Calculated properties

* B4 V3 in Immm, under biaxial strain of +2% in the (010) plane: revTPSS average DOS within approximately ±0.2 eV of the Fermi level 0.409 states/eV per atom
* ilmenite-type MnGeO3, -2% uniaxial deformation along [0001]: DFT-PBEsol maximum site-projected spin moment 4.278 μ_B, energy relative to the unstrained structure 2.619 meV per atom, longitudinal stress in uniaxial tension (+) or compression (−) -3.793 GPa; vs experiment: MnGeO3 (R-3): ordered moment 4.6 μB (for Mn, at 4.2 K, by neutron diffraction, on a powder)
* Bi1 Sb1 in Pm-3m: rSCAN average band velocity magnitude at EF 13.20 10⁵ m/s
* Pt2 S2 Se1 Te1 in Cm: DFT-PBE (remark: doubtful: it includes the strain energy of another functional's geometry) formation energy per atom -0.27 eV/atom
* Au3 Fe1 Zr2 in R-3m: DFT-PBEsol (remark: doubtful) formation energy per atom -0.17 eV/atom
* marcasite-type RuP2 in Pnnm: DFT-PBEsol (remark: without LO-TO splitting) maximum zone-center phonon frequency (no LO-TO splitting) 509 cm-1
* Er1 Gd1 Se3 in Pnma: PBE+U unit cell dimension a 11.16 Å, lattice parameter b 4.014 Å, c 11.16 Å
* Cu in Fm-3m: MS2 c44 117.7 GPa, Hill-averaged Poisson ratio 0.337, polycrystalline longitudinal sound velocity 5.524 km/s, polycrystalline transverse sound velocity 2.736 km/s, Debye temperature from elastic constants 409.6 K; vs experiment: C44 75 GPa (single crystal, 300 K), Poisson's ratio 0.34 (fcc, 298 K), longitudinal speed of sound 5.01 km/s (298 K), transverse speed of sound 2245 m/s (polycrystal, unstressed, polarized perpendicular to later stress axis, EMAR), Debye temperature 343 K (compiled low-temperature limit)
* Al2 Bi1 Lu1 O6 in P4/mmm, cell parameters taken from LaBiAl2O6: DFT-PBEsol me* 0.41 m₀
* Al3 Ru3 Ti2 in P-4m2, under biaxial strain of -0.8% in the (100) plane: DFT-PBE c 8.090 Å, theoretical density 6.839 g/cm³, mean distance to the closest neighbouring atom 2.659 Å, d_min(Ti–first shell) 2.630 Å, longest Ti–X distance (X = first-shell neighbor) 2.930 Å, εzz (z normal to the (100) plane) 1.179 %
* Ga5 N6 Y1 in P3m1: PET-MAD-S 1.6 (machine-learned potential) V/N 12.4 Å^3/atom
* InGaAs2 in P3m1, +1.5% biaxial strain in the (11-20) plane: DFT-HSE06 calculated lowest direct band-gap energy E_dir 0.182 eV; vs experiment: unstrained Ga0.5In0.5As (alloy, F-43m): band gap 0.81 eV
* Ge2Ga2S5 in P-3m1: MS2 average DOS within approximately ±0.2 eV of the Fermi level 0.074 states/eV per atom
* N3 Nb1 Ta1 Ti1 in Imm2, under biaxial strain of +3.6% in the (010) plane: SevenNet-0 (machine-learned potential) energy relative to the unstrained structure 39.80 meV per atom, average in-plane stress (σxx + σyy)/2 (tensile > 0) 14.43 GPa
* Ga3 In1 S1 Se3 in P3m1, under biaxial strain of -2% in the (0001) plane: PBE+D3(BJ) εzz (z normal to the (0001) plane) 1.261 %
* Al3 Ga3 N4 Sb2 in Cm: PET-OMat-S (machine-learned potential) GH 55.35 GPa, modulus of elasticity (Hill average) 142.3 GPa, Hill-averaged Poisson ratio 0.286, polycrystalline longitudinal sound velocity 5.921 km/s, polycrystalline transverse sound velocity 3.242 km/s, Debye temperature from elastic constants 431.7 K